Computed values

YNi2P2 (P-3m1, No. 164) was studied in M06-SX, where its computed E_gap equals 0.00 eV. Within r2SCAN, Al2SnSe (I-42d, No. 122) (+3% equibiaxial strain in (110), other strain components zero) is found to have a computed E_gap of 0.96 eV. Within r2SCAN, SbTe5 (P2/m) (+3% biaxial strain in the (001) plane) is found to have a computed E_gap of 0.00 eV. ordered In0.8Ga0.2P0.2As0.8 (R3m, No. 160) ((0001) in-plane biaxial strain of +1.5%) was studied in HSE06, where its computed E_gap equals 0.45 eV. Within DSH, MgGeTe2 (P63mc) is found to have a computed E_gap of 1.60 eV. ordered Nb0.5Ta0.5S1.5Te0.5 (P3m1, No. 156) (keeping the NbVS3Te lattice) was studied in HSE06+D3(BJ), where its computed E_gap equals 0.00 eV. Within optB88-vdW, Ca3In3S3ICl2 (Cm) is found to have a computed E_gap of 2.15 eV. TaSiC2 (P63mc) was studied in HSEsol+SOC, where its computed E_gap equals 0.00 eV. Lu3BiO3 (C2/m, No. 12) was studied in r2SCAN, where its computed E_gap equals 0.29 eV. Zn2Sn2AsBi3 (C2, No. 5) was studied in PBEsol, where its computed E_gap equals 0.00 eV. Within SCAN0, ordered HgS0.25Se0.25Te0.5 (P-42m, No. 111) (keeping the Cd4SSeTe2 lattice) (remark: doubtful: the run may have ended in a false, metastable or unconverged electronic or spin state) is found to have a computed E_gap of 0.46 eV. Within HSE06, AgAcPb2Se4 (I4/mmm, No. 139) is found to have a computed E_gap of 1.12 eV. BaAgAu2Zn (I-4m2, No. 119) was studied in HSE12s+SOC, where its computed E_gap equals 0.00 eV. Within LDA, Ca2Al2S2Se3 (P-3m1) is found to have a computed E_gap of 1.10 eV. Within r2SCAN, LiO (C2/m) (-1.2% uniaxial strain along [010]) is found to have a computed E_gap of 3.21 eV. As measured, unstrained LiO (P63/mmc) has an optical gap of 3.0 eV (powder, 295 K, UV/Vis diffuse reflectance). Ag2TlBiCl6 (R3, No. 146) ((0001) in-plane biaxial strain of +2%) was studied in r²SCAN+SOC, where its computed E_gap equals 2.06 eV. W2VC2Si (Amm2, No. 38) was studied in optPBE-vdW, where its computed E_gap equals 0.00 eV. Ti3C2Si (P6_3/mmc, No. 194) was studied in WC, where its computed E_gap equals 0.00 eV. Experimentally, Ti3C2Si (P63/mmc) has a band gap of 0 eV (a metal, no gap). Within HSE12s, Mg3Zn3S2Se4 (Cm, No. 8) is found to have a computed E_gap of 3.19 eV. Within HSE06, Au2Ge2BiSb (Pm) is found to have a computed E_gap of 0.00 eV. TiMoSi3C5 (P3m1, No. 156) ((0001) in-plane biaxial strain of -1%) was studied in MS2, where its computed E_gap equals 0.00 eV. Within LDA, Zr2V2CN3 (Cmmm, No. 65) is found to have a computed E_gap of 0.00 eV. BeZnTe2 (R3m, No. 160) ((0001) in-plane biaxial strain of +3%) was studied in GLLB-SC, where its computed E_gap equals 2.58 eV. Within HSE06, ordered W1.5Mo0.5Rh (Fmm2, No. 42) is found to have a computed E_gap of 0.00 eV. Within HISS, ordered In0.8Al0.2As0.8Sb0.2 (R3m, No. 160) is found to have a computed E_gap of 0.93 eV. Within r²SCAN+D3(BJ), BeHg4Se5 (I-4, No. 82) ((001) in-plane biaxial strain of +2%) (remark: doubtful: the gap is so narrow that the bands may be crossed or inverted) is found to have a computed E_gap of 0.05 eV. ZrRhPdAu (Pmmm, No. 47) was studied in LDA (VWN), where its computed E_gap equals 0.00 eV. SiO2 (C2, No. 5) (-2.4% equibiaxial strain in (010), other strain components zero) was studied in HISS, where its computed E_gap equals 8.58 eV. As measured, unstrained SiO2 (hexagonal, P3121) has a band gap of 8.9 eV (direct). Ba2V3O9 (P2_1, No. 4) ([001] axis strained uniaxially by +0.75%) was studied in HSEsol, where its computed E_gap equals 2.66 eV. Within HISS, CoZnSi (P2_1/m, No. 11) (keeping the CoAlSi lattice) is found to have a computed E_gap of 0.00 eV. Within HISS, HfRhPdSn (F-43m, No. 216) is found to have a computed E_gap of 0.00 eV. Within HSE06+D3(BJ), Zr2SSeTe2 (P3m1) (-1% uniaxial strain along [11-20]) is found to have a computed E_gap of 0.00 eV.